Simulation summary

HSE06@PBE run on InGaSe2 in Cm, #8, two-dimensional (2D) nanosheet, 1L (remark: doubtful) finished: IP = 5.6 eV
DFT-PBE run on zinc-blende ZnSe in F-43m, (110) surface, 8.0 Å film finished: IP = 5.7 eV; vs lab value: ionisation energy 6.82 eV ((110) face)
DFT-PBEsol run on (11-20)-oriented MgHg2STe2 surface in P3m1, #156, thickness t = 4.5 Å finished: IP = 5.5 eV
DFT-PBEsol run on (110)-oriented chalcopyrite MgSiAs2 surface, thickness t = 10.5 Å finished: IP = 5.2 eV
HSEsol run on (0001)-oriented ilmenite MgTiO3 surface, thickness t = 14.0 Å finished: IP = 5.2 eV
PBE0@PBE run on (010)-oriented MgCd3O4 surface in Amm2, #38, thickness t = 13.0 Å finished: IP = 7.1 eV
DFT-PBE run on MoS2, neutral Mo vacancy in a sheet, 36-atom cell finished: IP = 5.7 eV
optB88-vdW run on Bi3SbTe6, two-dimensional (2D) nanosheet finished: IP = 5.5 eV
hybrid DFT (HSE06) run on (100)-oriented Pb5S4Se surface in I4/mmm, #139, thickness t = 8.3 Å finished: IP = 4.8 eV
DFT-PBEsol run on (110)-oriented diamond-cubic Ge surface, film thickness: 4.0 Å, termination: H finished: IP = 4.9 eV
RPBE+D3 run on Sb2S3 in C2/m, #12, two-dimensional (2D) nanosheet, 3 layers thick (remark: doubtful) finished: IP = 5.5 eV
DFT-PBE run on WS2, two-dimensional (2D) nanosheet finished: IP = 5.6 eV
HSE06@PBE run on Sb2Se3 in Pnma, #62, two-dimensional (2D) nanosheet, 1L finished: IP = 5.5 eV; vs lab value: Sb2Se3 (orthorhombic, Pbnm setting, Pnma): ionisation energy 5.13 eV ((100) face, XPS valence band edge and secondary electron cut-off)
DFT-PBEsol run on NaNO2 in Imm2, (100) surface, 8.9 Å film finished: IP = 5.4 eV
DFT-PBEsol run on Bi2STe2, two-dimensional (2D) nanosheet finished: IP = 5.4 eV
DFT-PBEsol run on (0001)-oriented β-Ge3N4 surface, thickness t = 4.6 Å finished: IP = 6.1 eV
optB88-vdW run on W2S3Te in Pmn21, #31, two-dimensional (2D) nanosheet, 1L (remark: doubtful) finished: IP = 6.1 eV
DFT (r2SCAN) run on (010)-oriented Al6AsP2Sb3 surface in Cm, #8, thickness t = 18.6 Å finished: IP = 4.9 eV
DFT (r2SCAN) run on (010)-oriented PbTe surface in P63/mmc, #194, thickness t = 7.7 Å finished: IP = 5.0 eV; vs lab value: PbTe (Fm-3m): ionisation energy 5 eV (sum of gap and electron affinity)
DFT-PBE run on (001)-oriented HfTiO4 surface in P2/c, #13, thickness t = 7.7 Å finished: IP = 6.1 eV
HSE06@PBE run on (100)-oriented InGa2P2As surface in Imm2, #44, thickness t = 6.1 Å finished: IP = 5.6 eV
TPSS run on BiSb in R3m, (11-20) surface, 11.0 Å film finished: IP = 4.3 eV
SCAN run on CdO, (110)-oriented slab, ~14 Å thick finished: IP = 5.9 eV
optB88-vdW run on orthorhombic GeS, two-dimensional (2D) nanosheet, 4 layers thick finished: IP = 4.9 eV; vs lab value: GeS (orthorhombic (GeS-type, Pnma)): ionisation energy 5.7 eV (photoemission)